Computed values

| formula | symmetry | case | measured | theory | remark | result |
|---|---|---|---|---|---|---|
| arsenic triiodide | R-3, no. 148 | - | volume = 40.19 Å³/atom (diffraction) | rev-vdW-DF2 | - | V/N 36.8 Å³/atom |
| lithium hexafluoroantimonate | R-3, no. 148 | - | - | GGA-PBEsol | - | static relative permittivity 5.1 |
| LaAu2AlO4 | C2/m, no. 12 | pressurized to 10 GPa | - | GGA-PBEsol | - | unit-cell parameter a 11.84 Å; lattice parameter b 3.148 Å; lattice parameter c 5.867 Å; ρ 9.524 g/cc; mean NN distance 1.970 Å; average distance from the Au site to its 2 nearest neighbors 1.988 Å |
| Co | Fm-3m | - | volume = 11.13 Å³/atom (diffraction) | DFT-LDA | - | V/N 10.1 Å³/atom |
| CuNi | R-3m, no. 166 | fixed PdNi cell | - | rVV10 | doubtful | density of electronic states g(E) within roughly 0.2 eV on either side of the Fermi level 1.044 states/eV per atom; spin polarization near E_F -31.13 % |
| PdNi | P-6m2, no. 187 | (10-10) biaxial strain, ε = -1.5% | - | MEAM (force field) | - | V/N 13.0 Å³/atom |
| lanthanum disilicide | P6/mmm, no. 191 | - | - | PW91 | - | V/N 21.8 Å³/atom |
| FePd3Co3Al | P-4m2, no. 115 | - | - | EAM (force field) | without LO-TO splitting | highest-frequency Γ mode without LO–TO splitting 301 cm-1 |
| Al3B5N8 | P3m1 | at 0.5 GPa | - | PBE+D3(BJ) | - | unit-cell parameter a 2.616 Å; lattice parameter c 25.90 Å; ρ 2.672 g/cc; mean NN distance 1.634 Å; minimum first-shell distance around N 1.511 Å; maximum first-shell N–neighbour separation r_max 2.015 Å |
| InGaAlP3 | Cm, no. 8 | +1% strain applied along the [010] axis | - | GGA-PBEsol | - | unit-cell parameter a 13.09 Å; lattice parameter b 3.989 Å; lattice parameter c 5.569 Å; ρ 3.841 g/cc; mean NN distance 2.386 Å; minimum first-shell distance around In 2.522 Å |
| PbSnSe2 | R-3m, no. 166 | +2.4% strain applied along the [11-20] axis | - | GGA-PBE | - | strain energy per atom 2.733 meV atom⁻¹; uniaxial tensile stress (negative in compression) 1.320 GPa |
| magnesium germanium nitride | P3m1, no. 156 | -0.8% strain applied along the [0001] axis | - | r2SCAN+D3(BJ) | - | V/N 11.8 Å³/atom |
| Hg2MgSTe2 | Imm2 | +2% uniaxial strain along [100] | - | MACE-MPA-0 (machine-learned potential) | - | strain energy per atom 1.833 meV atom⁻¹; uniaxial tensile stress (negative in compression) 0.905 GPa |
| Ta2S5 | Cmmm, no. 65 | - | - | GGA-PBE | - | V/N 24.4 Å³/atom |
| CaSnPbCl6 | P312 | - | - | GGA-PBEsol | without LO-TO splitting | highest-frequency Γ mode without LO–TO splitting 234 cm-1 |
| CsTlF3 | Fm-3m, no. 225 | (001) biaxial strain, ε = +2% | - | HSE06@PBE | - | calculated E_g 2.85 eV |
| ordered Na0.5Li0.5CuSe | P4mm, no. 99 | - | - | GW (G₀W₀@PBE) | - | calculated E_g 0.86 eV |
| InGa3O6 | R3 | +1.2% biaxial strain in the (0001) plane | (In0.25Ga0.75)2O3 (alloy): band gap = 4.55 eV (PLD film) | PBE+D3(BJ) | - | calculated E_g 1.95 eV |
| ZnH2O2 | - | two-dimensional (2D) nanosheet | - | GGA-PBEsol | doubtful | harmonic average of the effective mass of holes over crystal directions 1.247 m0 |
| ordered HfTa0.5Nb0.5N2 | P3m1, no. 156 | P3m1 atomic arrangement with 20% mixed pairs | - | GGA-PBEsol | - | density of electronic states g(E) within roughly 0.4 eV on either side of the Fermi level 0.271 states/eV per atom |
| RuNiSi4 | R-3m, no. 166 | - | - | SCAN | doubtful: it includes the strain energy of another functional's geometry | formation energy from the elements -0.35 eV/atom |
| ordered Ba0.5Sr0.5TiO3 | Pmm2, no. 25 | [001] axis strained by +2.4%, remaining dimensions unchanged | - | r²SCAN | - | electron band mass 0.76 m0 |
| BiAlPAs | Pmm2, no. 25 | - | - | GGA-PBE | - | avg. Fermi velocity v_F 5.353 10⁵ m/s |
| ZnGePSb | I212121, no. 24 | - | - | GGA-PBEsol | - | formation energy from the elements -0.04 eV/atom |
| K2AgFeF6 | Fm-3m | +1% uniaxial strain along [111] | - | GGA-PBE | not the ground state | V/N 16.7 Å³/atom |
| MnPtSb | F-43m | - | - | SevenNet-l3i5 (machine-learned potential) | - | bulk modulus 108 GPa |
| ordered Ga0.5Al0.5P | P-4m2, no. 115 | -0.75% strain applied along the [001] axis | - | GGA-PBEsol | - | strain energy per atom 0.330 meV atom⁻¹; uniaxial tensile stress (negative in compression) -0.661 GPa |
| TaSi | P63/mmc, no. 194 | pressurized to 1.5 GPa | - | DFT-LDA | - | density of electronic states g(E) within roughly 0.2 eV on either side of the Fermi level 0.808 states/eV per atom |
| SnSi2O6 | C2, no. 5 | pressurized to 16 GPa | - | SevenNet-0 (machine-learned potential) | - | V/N 10.1 Å³/atom |
| Y2Au2MgSn | P3m1, no. 156 | - | - | PET-OMat-S (machine-learned potential) | without LO-TO splitting | highest-frequency Γ mode without LO–TO splitting 252 cm-1 |
| Ba2TiSnO6 | Amm2, no. 38 | +1.6% strain applied along the [100] axis | - | GLLB-SC | - | calculated E_g (direct) 4.574 eV |
| B2 NiMn | Pm-3m | +3% shear strain between [001] and [110] | - | rSCAN | - | magnetization M 2.38 Bohr magnetons per atom |